r²SCAN run on KAu3Te4 in Pm-3n finished: mean atomic volume = 30.1 Å³ per atom
GGA-PBEsol run on VRe4B3 in I4/mcm finished: mean atomic volume = 10.8 Å³ per atom
r²SCAN run on PbBe4TiO7 in P6_3mc finished: mean atomic volume = 8.8 Å³ per atom
HSEsol run on hafnium germanate in C2 finished: mean atomic volume = 10.1 Å³ per atom; vs experiment: HfGeO4 (I41/a): volume 10.34 Å³/atom (diffraction)
r2SCAN+rVV10 run on Li4Hg29Mn2Se32 in Cmm2 finished: mean atomic volume = 27.8 Å³ per atom
r2SCAN+rVV10 run on Sn2Se3S in C2 finished: mean atomic volume = 29.8 Å³ per atom
r2SCAN+rVV10 run on LaGeO2N in C2/c finished: mean atomic volume = 15.5 Å³ per atom
HSE run on Tm2GaSiSe4 in P-3m1 finished: mean atomic volume = 27.8 Å³ per atom
r²SCAN run on ZnGeSe3 in P2221 finished: mean atomic volume = 25.3 Å³ per atom
r²SCAN run on SmRu2Ge2 in I4/mmm finished: mean atomic volume = 18.0 Å³ per atom; vs experiment: volume 17.76 Å³/atom (diffraction)
r2SCAN+rVV10 run on Cs3O(PF6) in P4/mbm finished: mean atomic volume = 19.2 Å³ per atom
r2SCAN+rVV10 run on LiBaP in P6_3/mmc finished: mean atomic volume = 25.4 Å³ per atom
r²SCAN run on Ti5N6H2 in R-3m finished: mean atomic volume = 9.1 Å³ per atom
r²SCAN run on Ni5Pt3 in Immm finished: mean atomic volume = 12.5 Å³ per atom
r2SCAN+rVV10 run on 3R-zinc indium sulfide finished: mean atomic volume = 22.7 Å³ per atom; vs experiment: volume 22.65 Å³/atom (diffraction)
r²SCAN run on Rh6GeAs3 in P-6m2 finished: mean atomic volume = 16.3 Å³ per atom
r2SCAN+rVV10 run on Sc31As10S30 in P1 finished: mean atomic volume = 20.6 Å³ per atom
r2SCAN+rVV10 run on Ga3Te2Se in Cmcm finished: mean atomic volume = 28.4 Å³ per atom
r2SCAN+rVV10 run on Rb12K12AgO6Cl11 in C2 finished: mean atomic volume = 30.4 Å³ per atom
HSE run on monoclinic barium bismuthate in C2/m finished: mean atomic volume = 16.4 Å³ per atom; vs experiment: volume 16.35 Å³/atom (diffraction)
r²SCAN run on Li2YSiN3 in C2/m finished: mean atomic volume = 11.2 Å³ per atom
HSE run on MgZnSiO4 in Pnma finished: mean atomic volume = 10.5 Å³ per atom
HSEsol run on gallium(III) sulfide in P-4m2 finished: mean atomic volume = 29.3 Å³ per atom; vs experiment: Ga2S3 (Cc): volume 21.34 Å³/atom (294 K, diffraction)
r2SCAN+rVV10 run on Cs2RbIn2AlSe6 in C2 finished: mean atomic volume = 33.2 Å³ per atom